Simulation summary

* HfZrVRe$_3$ [P6$_3$mc, No. 186], (0001)-plane biaxial strain: +1.5%: DFT (PBE) a-axis lattice constant 5.376 angstrom, unit cell dimension c 8.342 angstrom, theoretical density 13.98 g/cm³, average nearest-neighbor distance 2.748 angstrom, shortest Zr–neighbor distance in the first coordination shell 3.018 angstrom, longest Zr bond length in the first coordination shell 3.270 angstrom
* Ge3Si3N8 [C2]: PET-OMat-S (machine-learned potential) G$_{VRH}$ 127.4 GPa, VRH Young's modulus 319.3 GPa
* Si$_8$C$_5$Ge$_3$ [Pm, No. 6], under 10 GPa pressure: DFT-LDA cell volume per atom 12.2 Å^3/atom
* RbAgCl$_2$ [P$\bar{3}$m1, No. 164]: HSE06@PBE computed band-gap energy 4.06 eV
* ordered W$_{0.25}$Mo$_{0.75}$Te$_2$ [Imm2, No. 44], (010)-plane biaxial strain: -0.8%: rVV10 cell volume per atom 26.3 Å^3/atom
* La$_3$Sn [Pm$\bar{3}$m, No. 221]: DFT (PBEsol) elastic stiffness c44 34.50 GPa, ν (Hill average) 0.268, polycrystalline longitudinal sound velocity 3.394 km s⁻¹, transverse acoustic velocity v$_T$ in polycrystalline form 1.911 km s⁻¹, elastic Debye temperature θ$_D$ 203.2 K
* ordered W$_{0.5}$Mo$_{0.5}$S$_2$, 2D sheet: DFT-LDA E$_{vac}$ − E$_{VBM}$ 6.05 eV
* ordered Sn$_{0.5}$Ge$_{0.5}$ [P2, No. 3]: SevenNet-l3i5 (machine-learned potential) formation energy from the elements 0.15 eV atom⁻¹
* CSi$_3$ [P$\bar{4}$m2, No. 115], [100]–[001] shear strain: +2.25%: GFN1-xTB (tight binding) DOS(E$_F$) 0.095 states/eV per atom, energy relative to the unstrained structure 2.299 meV atom⁻¹, shear stress σ$_s$ 2.013 GPa
* Sc2PbSnO6 [R-3]: DFT (PBEsol) formation energy from the elements -2.44 eV atom⁻¹
* Bi$_2$RuAlO$_6$ [P4/mmm, No. 123], at the lattice parameters of Bi$_2$RuTiO$_6$: DFT (PBEsol) DOS near E$_F$ (about ±0.2 eV) 0.350 states/eV per atom, electron spin polarization in an energy window around E$_F$ -34.35 %, largest local magnetic moment (spin contribution) 0.799 μ_B
* ordered GeSe$_{0.5}$Te$_{0.5}$ [Cm, No. 8]: SevenNet-l3i5 (machine-learned potential) cell volume per atom 26.1 Å^3/atom
* NbWTe4 [P-6m2], +2% (0001) biaxial strain: DFT (PBEsol) DOS near E$_F$ (about ±0.2 eV) 0.538 states/eV per atom
* H2PbCo2As2O10 [C2/m]: DFT (PBE) average of the 6 shortest interatomic distances from the Co site 1.931 angstrom
* WN [P6$_3$mc, No. 186]: CHGNet 0.3.0 (machine-learned potential) bulk modulus B 263 GPa; vs lab value: WN (P-6m2): bulk modulus = 383 GPa
* B$_2$O$_3$ [R$\bar{3}$c, No. 167], (0001)-plane biaxial strain: +1%: rev-vdW-DF2 energy relative to the unstrained structure 1.819 meV atom⁻¹, average in-plane normal stress (+ tensile, − compressive) 3.281 GPa
* Zr3VO8 [Pm-3m]: PBE+U DOS near E$_F$ (about ±0.4 eV) 0.272 states/eV per atom, electron spin polarization in an energy window around E$_F$ 76.07 %, largest local magnetic moment (spin contribution) 1.287 μ_B
* hexagonal YAlO$_3$: DFT (PBE) electron band mass 0.40 mₑ
* SnGe$_2$TiO$_8$ [Cmm2, No. 35]: PET-MAD-S 1.6 (machine-learned potential) cell volume per atom 10.3 Å^3/atom
* Bi2O2Se [I4/mmm]: WC cell volume per atom 18.8 Å^3/atom; vs lab value: volume = 18.49 Å³/atom (diffraction)
* Hf$_2$ZrS$_2$Se$_4$, 2D sheet, uniaxial ΔL/L$_0$ = +1.5% along the in-plane direction orthogonal to a shortest lattice vector: DFT-LDA (remark: doubtful) E$_{vac}$ − E$_{VBM}$ 5.94 eV
* O3-type NaCrS2 [R-3m], -1% biaxial strain in the (0001) plane: MACE-MPA-0 (machine-learned potential) cell volume per atom 18.0 Å^3/atom; vs lab value: unstrained NaCrS2 (R-3m): volume = 17.77 Å³/atom (300 K, diffraction)
* ordered Si$_{0.5}$Sn$_{0.5}$ [R$\bar{3}$m, No. 166]: DFT (PBE) cell volume per atom 28.1 Å^3/atom
* ordered In$_{0.5}$Ga$_{0.5}$As$_{0.75}$Sb$_{0.25}$ [R3m, No. 160]: DFT (PBEsol) formation energy from the elements -0.16 eV atom⁻¹
* ordered Sn$_{0.75}$Ge$_{0.25}$O$_2$ [Cmmm, No. 65]: DFT (r2SCAN) computed E$_g$^dir 1.688 eV
* BaAl$_2$TiO$_6$ [P2$_1$/m, No. 11]: rigid-ion Morse (force field) lowest zone-centre optic mode frequency (negative when imaginary) -96.68 cm-1
* tetragonal Sr$_2$MgWO$_6$, -3.6% biaxial (001) strain at constant perpendicular cell length: DFT (PBE) (remark: without LO-TO splitting) ω$_{max}$(Γ) 871 cm-1; vs lab value: unstrained Sr2MgWO6 (I4/m): highest zone-centre phonon = 857 cm⁻¹ (powder, Raman)
* CaNi$_4$O$_8$ [R$\bar{3}$m, No. 166], (0001)-plane biaxial strain: -1.2%: CHGNet 0.3.0 (machine-learned potential) cell volume per atom 12.0 Å^3/atom
* ordered Sc$_{0.75}$In$_{0.125}$Al$_{0.125}$N [Pmmm, No. 47], uniaxial [100] strain of +1.5%, laterally clamped: DFT (PBE) hole effective mass m$_h$* harmonically averaged over directions 0.369 mₑ, energy relative to the unstrained structure 3.001 meV atom⁻¹, axial stress under uniaxial loading (tensile positive) 5.816 GPa
* SrMg2CO [P3m1], -0.8% biaxial strain in the (10-10) plane: SevenNet-0 (machine-learned potential) lowest zone-centre optic mode frequency (negative when imaginary) 130.1 cm-1
* CuIO3 [P63]: DFT (PBE) electron band mass 0.77 mₑ
* ordered PbS$_{0.5}$Se$_{0.5}$ [R$\bar{3}$m, No. 166], -1% axial strain in the [1$\bar{1}$00] direction: DFT (PBE) energy relative to the unstrained structure 0.516 meV atom⁻¹, axial stress under uniaxial loading (tensile positive) -0.575 GPa